Ce4Si3S12 (R3c): theory against experiment

Volume. Experiment gives 22.33 Å³/atom (diffraction). Calculations give 22.67 Å³/atom with r2SCAN meta-GGA.

Band gap. In the lab it is 2.38 eV (trigonal). Calculations give 3.00 eV with HSE06 hybrid DFT and 0.84 eV with r2SCAN meta-GGA.

Density. Measurements give 4.028 g/cm³ (trigonal, X-ray density). Calculations give 3.97 g/cm³ with r2SCAN meta-GGA.